First-principles data

Formula & Space group & observed & Theory & Remark & Mean atomic volume [Å^3/atom] \\
\hline
cubic vanadium(III) nitride & - & volume 8.77 Å³/atom (diffraction) & DFT-LDA & - & 8.3 \\
Ru3Ir & P-6m2 & - & PET-OMat-S (machine-learned potential) & - & 13.9 \\
Sc5ZrAu4 & P4/mmm & - & SevenNet-l3i5 (machine-learned potential) & - & 20.8 \\
Pd$_{2}$NiSn$_{4}$ & R$\bar{3}$m, #166 & - & PET-OMat-S (machine-learned potential) & - & 20.9 \\
NaScTi$_{2}$O$_{6}$ & R3, #146 & - & GGA-PBEsol & - & 10.8 \\
K$_{3}$ZnH$_{5}$ & I4/mcm, #140 & volume 17.83 Å³/atom (diffraction) & GGA-PBEsol & - & 16.8 \\
Mg4GaSn5 & P4/mmm & - & r²SCAN & - & 23.4 \\
K$_{6}$H$_{4}$ClF & C2/m, #12 & - & vdW-DF3-opt1 & - & 22.1 \\
PdNi$_{5}$Se$_{8}$ & F$\bar{4}$3m, #216 & - & GGA-PBEsol & - & 17.6 \\
Sr$_{5}$Ca$_{2}$ & C2/m, #12 & - & r²SCAN & - & 52.6 \\
LaCuGa & P$\bar{6}$2m, #189 & - & GGA-PBEsol & - & 19.9 \\
Ag$_{2}$TeI$_{6}$ & P$\bar{3}$1m, #162 & - & HSE06+D3 & - & 37.6 \\
La$_{4}$PSeS$_{2}$ & I$\bar{4}$m2, #119 & - & SevenNet-l3i5 (machine-learned potential) & - & 26.8 \\
Mo$_{3}$IrPt$_{2}$ & P2/m, #10 & - & r2SCAN+D3(BJ) & - & 14.8 \\
TaSnSSe$_{3}$ & Pm, #6 & - & r2SCAN+D3(BJ) & - & 24.5 \\
PbGe$_{3}$Te$_{12}$ & I4/mmm, #139 & - & PET-MAD-S 1.6 (machine-learned potential) & - & 30.8 \\
ZrFeGa & P$\bar{6}$2m, #189 & - & GGA-PBEsol & - & 15.1 \\
Au$_{2}$Ag$_{3}$Cu$_{2}$ & Cmmm, #65 & - & PET-OMAD-S (machine-learned potential) & - & 15.3 \\
TaAg$_{4}$ & I4/m, #87 & - & r²SCAN & - & 17.1 \\
ordered In$_{0.125}$Ga$_{0.375}$Al$_{0.5}$Sb$_{0.5}$As$_{0.5}$ & P1, #1 & - & r²SCAN & - & 26.6 \\
Ta$_{2}$Ir$_{2}$AlSb & I$\bar{4}$2d, #122 & - & r2SCAN+D3(BJ)-ATM & - & 18.9 \\
ordered Hf$_{0.5}$Zr$_{0.5}$NiGe & Pmn2$_{1}$, #31 & - & PET-OMat-S (machine-learned potential) & - & 15.5 \\
BaAu$_{2}$F$_{12}$ & P$\bar{4}$m2, #115 & - & HSE06+D3 & - & 17.8 \\
HfSnSe$_{2}$Te$_{2}$ & C2/m, #12 & - & GGA-PBEsol & - & 28.0 \\
Ta3Mo & Immm & - & GGA-PBEsol & - & 17.0 \\
SrAuSn & P-6m2 & SrAuSn (Pnma): volume 25.91 Å³/atom (diffraction) & GGA-PBEsol & - & 26.0 \\
ordered Ba$_{0.5}$Sr$_{1.5}$CuAsO & Pm, #6 & - & GGA-PBEsol & - & 21.4 \\
ZrTaNbMoS$_{8}$ & Pmm2, #25 & - & SCAN+rVV10 & doubtful & 19.9 \\
TiVSi$_{4}$ & C2/m, #12 & - & SevenNet-l3i5 (machine-learned potential) & - & 13.7 \\
MnCuGa & P6$_{3}$/mmc, #194 & - & GGA-PBEsol & - & 12.7 \\
Zr3Ta3SiGe2 & P-6 & - & HISS & - & 18.1 \\
Pd$_{4}$Cu$_{3}$In$_{2}$ & C2/m, #12 & - & PET-MAD-S 1.6 (machine-learned potential) & - & 14.9 \\